DFT results

Calculations on CuCrP2S6 (space group P21/c) with r2SCAN+rVV10 yield a C11 of 135 GPa, a C12 of 38.9 GPa, a C13 of 8.5 GPa, a C22 of 133 GPa, a C23 of 9.5 GPa and a C33 of 37.4 GPa.

Calculations on Ba4Sb2O (space group I4mm) with r2SCAN+rVV10 yield a C11 of 70.8 GPa, a C12 of 23.0 GPa, a C13 of 22.6 GPa, a C33 of 56.5 GPa, a C44 of 18.3 GPa and a C66 of 26.8 GPa.

Measurements on NbP (I41md) find a C11 of 350 GPa (tetragonal non-centrosymmetric, single crystal, 77 K, ultrasound pulse-echo), a C33 of 280 GPa (tetragonal, 1.8 K, ultrasound pulse-echo with density), a C44 of 109 GPa (tetragonal non-centrosymmetric, single crystal, 77 K, ultrasound pulse-echo) and a C66 of 200 GPa (tetragonal non-centrosymmetric, single crystal, 77 K, ultrasound pulse-echo). Calculations on niobium phosphide (space group I4_1md) with r2SCAN yield a C11 of 349 GPa, a C12 of 148 GPa, a C13 of 124 GPa, a C33 of 281 GPa, a C44 of 111 GPa and a C66 of 185 GPa.

Calculations on AgCu3Ba2Sb4 (space group P-4m2) with r2SCAN+rVV10 yield a C11 of 95.4 GPa, a C12 of 50.0 GPa, a C13 of 50.1 GPa, a C33 of 97.8 GPa, a C44 of 37.1 GPa and a C66 of 30.7 GPa.

With r2SCAN+rVV10, we obtain for Sn4BiSe5 (space group I4) (remark: elastically unstable) a C16 of -25.0 GPa.

With r2SCAN+rVV10, we obtain for RhLa5Se4 (space group I4/mmm) a C11 of 104 GPa, a C12 of 69.2 GPa, a C13 of 34.9 GPa, a C33 of 165 GPa, a C44 of 25.0 GPa and a C66 of 68.3 GPa.

With r2SCAN, we obtain for Y2ScN3 (space group P-3m1) a C11 of 357 GPa, a C12 of 95.2 GPa, a C13 of 86.7 GPa, a C33 of 374 GPa, a C44 of 134 GPa and a C14 of -9.6 GPa.

With r2SCAN, we obtain for CuTaVS4 (space group Imma) a C11 of 164 GPa, a C12 of 65.1 GPa, a C13 of 69.5 GPa, a C22 of 147 GPa, a C23 of 79.7 GPa and a C33 of 141 GPa.

Calculations on Ga3Pd4Mg (space group R3) with r2SCAN yield a C15 of -6.2 GPa.

With r2SCAN, we obtain for Pt5CoSc6 (space group Cmmm) a C11 of 218 GPa, a C12 of 95.4 GPa, a C13 of 114 GPa, a C22 of 211 GPa, a C23 of 113 GPa and a C33 of 200 GPa.

Calculations on Fe3CoB4 (space group Pm) with r2SCAN yield a C46 of 1.5 GPa.

With r2SCAN, we obtain for Rh5CaSb2 (space group Immm) a C11 of 162 GPa, a C12 of 108 GPa, a C13 of 112 GPa, a C22 of 257 GPa, a C23 of 139 GPa and a C33 of 190 GPa.

With r2SCAN, we obtain for Cu4Mg3Sc (space group P4/mmm) a C11 of 155 GPa, a C12 of 21.2 GPa, a C13 of 63.8 GPa, a C33 of 112 GPa, a C44 of 61.6 GPa and a C66 of 25.5 GPa.

Calculations on PtTa2Se2S4 (space group C2/m) with r2SCAN+rVV10 yield a C46 of -3.5 GPa.

With r2SCAN, we obtain for ordered IrGe0.5Si0.5 (space group P2_1/c) a C11 of 220 GPa, a C12 of 174 GPa, a C13 of 156 GPa, a C22 of 354 GPa, a C23 of 143 GPa and a C33 of 434 GPa.

With r2SCAN+rVV10, we obtain for C32H28Co3N6O10 (space group P-1) a C45 of 1.5 GPa, a C46 of 1.0 GPa and a C56 of 1.6 GPa.

With r2SCAN, we obtain for Al2Pt9Mo (space group P4/mmm) a C11 of 356 GPa, a C12 of 203 GPa, a C13 of 205 GPa, a C33 of 350 GPa, a C44 of 115 GPa and a C66 of 120 GPa.

With r2SCAN+rVV10, we obtain for AuSbTe (space group C2/c) a C44 of 19.3 GPa, a C55 of 22.6 GPa, a C66 of 33.4 GPa, a C15 of -1.3 GPa, a C25 of -0.5 GPa and a C35 of 4.2 GPa.

With r2SCAN+U, we obtain for Ni9ZnO10 (space group P-1) a C44 of 98.4 GPa, a C55 of 106 GPa, a C66 of 110 GPa, a C14 of -4.0 GPa, a C15 of 8.0 GPa and a C16 of -12.9 GPa.

With r2SCAN+rVV10, we obtain for Ti2CrS6 (space group C2/m) a C11 of 47.0 GPa, a C12 of 23.0 GPa, a C13 of 44.7 GPa, a C22 of 137 GPa, a C23 of 22.1 GPa and a C33 of 67.1 GPa.

Calculations on Sn3AsTeS (space group P21/m) with r2SCAN+rVV10 yield a C44 of 16.3 GPa, a C55 of 4.1 GPa, a C66 of 21.0 GPa, a C15 of -0.5 GPa, a C25 of 0.5 GPa and a C35 of 3.1 GPa.

With r2SCAN, we obtain for ZnCu4Ca2Si3 (space group P-4m2) a C11 of 175 GPa, a C12 of 25.1 GPa, a C13 of 78.4 GPa, a C33 of 143 GPa, a C44 of 50.7 GPa and a C66 of 35.6 GPa.

Calculations on BaPdInSn (space group R3m) with r2SCAN yield a C11 of 89.0 GPa, a C12 of 43.1 GPa, a C13 of 34.2 GPa, a C33 of 59.4 GPa, a C44 of 21.4 GPa and a C14 of -3.6 GPa.

Calculations on La2SnO2 (space group I4/mmm) with r2SCAN yield a C11 of 114 GPa, a C12 of 37.7 GPa, a C13 of 34.1 GPa, a C33 of 80.6 GPa, a C44 of 23.5 GPa and a C66 of 51.0 GPa.